Computed values

We ran r²SCAN on rock-salt BaS and found that its shear modulus of a randomly oriented polycrystal is 25.9 GPa, its polycrystalline Young's modulus E is 65.1 GPa, its ν (polycrystalline) is 0.256, its C11 is 98.5 GPa, its C12 is 17.6 GPa and its C13 is 17.6 GPa.
When rhombohedral IKO3 (R3m, no. 160) is calculated with r2SCAN0, the a is 6.257 Å and the c lattice constant is 7.808 Å.
We ran B3LYP on PdCrO2 (R-3m) and found that its enthalpy of formation is -1.8 eV atom⁻¹.
When orthorhombic BiO4Ta is calculated with revPBE+D3, the electronic contribution to the dielectric constant is 5.84.
When galenobismutite (Bi2PbS4) is calculated with LAK (remark: it relaxed far from the starting structure), the mean atomic volume is 28 Å^3/atom. Experimentally, it has a volume of 25.19 Å³/atom (diffraction).
We ran r²SCAN on scheelite-type BaMoO4 and found that its bulk elastic modulus is 63 GPa. Experimentally, it has a bulk modulus of 56 GPa (scheelite, high-pressure synchrotron powder X-ray diffraction).
We ran revPBE+D3 on Nb3Br8 (R-3m) and found that its a is 7.030 Å and its c lattice constant is 37.907 Å. In the lab, it shows a = 7.08, c = 38.975 Å (β).
When monoclinic H3NaO6Se2 (P21/c, no. 14) is calculated with vdW-DF-cx, the a is 5.791 Å, the lattice constant b is 4.772 Å, the c lattice constant is 11.623 Å and the β angle is 118.32 deg.
When CoFe2O4 (Imma) is calculated with r²SCAN, the atomization energy per atom is 5.18 eV atom⁻¹.
We ran AM05 on srebrodolskite (Ca2Fe2O5) and found that its spin magnetic moment of Fe is 3.39 Bohr magnetons. In the lab, it shows an ordered moment of 4.5 μB (for Fe, 4.2 K).
When monoclinic B3Ba6BiS12 (P21/c, no. 14) is calculated with GGA-PBE, the computed band gap is 2.5 eV.
We ran GGA-PBE on PrScO3 (Pnma) (remark: of the electrons alone, at long wavelengths) and found that its refractive index is 2.22 and its birefringence δ is 0.0597. Experiment gives PrScO3 (Pnma) a refractive index of 2.15 (film, at 400 nm, ellipsometry).
When Bi4O3(BO3)2 (P21/c) is calculated with r2SCAN+D4, the mean atomic volume is 13 Å^3/atom. Experimentally, it has a volume of 13.55 Å³/atom (diffraction).
When tetragonal FeTe (P4/nmm) is calculated with optB86b-vdW, the mean atomic volume is 22 Å^3/atom. As measured, FeTe (P63/mmc) has a volume of 17.67 Å³/atom (diffraction).
When corundum-type Cr2O3 is calculated with PBEsol, Reuss's bound at 300 K, on the crystal relaxed again in that, the bulk elastic modulus is 213 GPa. When it is measured, the bulk modulus is 238 GPa (corundum type, Birch-Murnaghan fit, K' fixed at 4).
We ran RPBE on alpha-BiB3O6 (C2) (remark: it relaxed far from the starting structure) and found that its electronic contribution to the dielectric constant is 3.24. Measurements on BiB3O6 (C2) find an electronic permittivity of 2.9 (monoclinic, single crystal, along b, 300 K, polarized IR reflectivity).
We ran r2SCAN, corrected for spin-orbit coupling on cubic Ba2EuO6Sb (Fm-3m, no. 225) and found that its computed band gap is 0.4 eV.
When monoclinic ISbTe (C2/m, no. 12) is calculated with OFR2, the enthalpy of formation is -0.2 eV atom⁻¹. Experimentally, it has a formation enthalpy of -55.9 kJ/mol (at 298 K, by electromotive force measurements).
We ran LAK on orthorhombic Au3Hf (Pmmn, no. 59) and found that its a is 4.887 Å, its lattice constant b is 6.218 Å and its c lattice constant is 4.990 Å.
When rhombohedral Bi2Te3 (R-3m) is calculated with GGA-PBEsol, the computed direct band gap is 0.23 eV. Experiment gives Bi2Te3 (R-3m) a smallest direct gap of 0.18 eV.
We ran G0W0 from PBE on M'-O4TaY (P2/c, no. 13) (geometry: r2SCAN) and found that its computed band gap is 6.1 eV. In the lab, it shows an optical gap of 5.1 eV (at an unstated temperature, from absorption and luminescence, on a powder).
When tetragonal CdP2Si (I-42d, no. 122) is calculated with r²SCAN, the atomization energy per atom is 3.42 eV atom⁻¹.
We ran LAK on orthorhombic PdSe2 and found that its mean atomic volume is 25 Å^3/atom. Measurements on it find a volume of 21.20 Å³/atom (diffraction).
We ran vdW-DF-cx on SbAs (R3m) and found that its computed band gap is 0.0 eV. Experimentally, SbAs (R3m) has a band gap of 0 eV (metallic, no gap).
When orthorhombic CuRbSe3Zr (Cmcm, no. 63) (structure from r2SCAN with the rVV10 vdW correction) is calculated with B3LYP, the computed band gap is 1.4 eV. When CuRbSe3Zr (Cmcm) is measured, the band gap is 0.95 eV (diffuse reflectance).
We ran HSE on γ-CuI (F-43m, no. 216) and found that its enthalpy of formation is -0.4 eV atom⁻¹. When it is measured, the formation enthalpy is -67.8 kJ/mol (marshite, 298 K).
We ran HISS on monoclinic CdGe2Na2S6 (Cc, no. 9) (geometry: r2SCAN) and found that its computed direct band gap is 3.96 eV.
We ran PBE0 on rhombohedral Na3Li(SO4)2·6H2O (R3c, no. 161) and found that its shear modulus of a randomly oriented polycrystal is 15.4 GPa, its polycrystalline Young's modulus E is 39.6 GPa, its ν (polycrystalline) is 0.284, its C11 is 53.5 GPa, its C12 is 21.5 GPa and its C13 is 17.9 GPa.
We ran rVV10 on tetragonal MnSn2 (I4/mcm, no. 140) and found that its a is 6.694 Å and its c lattice constant is 5.456 Å. Experiment gives it a = 6.66, c = 5.44 Å (CuAl2 type, X-ray diffraction).
We ran r2SCANh on orthorhombic Bi2Nb2O9Sr (Cmc21, no. 36) (geometry: r2SCAN) and found that its computed direct band gap is 3.54 eV. Measurements on it find a band gap of 3.43 eV (orthorhombic).
We ran PBE0 on ferroelectric LiO3Ta (geometry: r2SCAN) and found that its computed band gap is 6.2 eV. In experiments on it, the band gap is 4.7 eV.
When chalcopyrite P2SnZn (I-42d, no. 122) is calculated with revPBE+D3, the electronic contribution to the dielectric constant is 11.6. Experiment gives P2SnZn (I-42d) an electronic permittivity of 8.08 (chalcopyrite, 300 K).